When Fr3Am(PO4)2 [P-3m1] is calculated with HSE06, the calculated lowest direct bandgap is 3.54 eV. We ran HSE06 on Sc2TiO5 [Cmc2_1] and found that its calculated lowest direct bandgap is 5.03 eV and its calculated band gap with SOC is 4.98 eV. When BaVO(H2PO4)(PO4)·H2O [P21/c] is calculated with HSE06, the calculated lowest direct bandgap is 3.94 eV. We ran HSE06 on MgGa2Se4 [I-4] and found that its calculated lowest direct bandgap is 2.97 eV, its calculated band gap with SOC is 2.83 eV and its calculated direct band gap with SOC is 2.83 eV. When it is measured, the band gap is 2.96 eV (defect chalcopyrite-like, tetragonal, powder, 300 K, UV-Vis-NIR diffuse reflectance).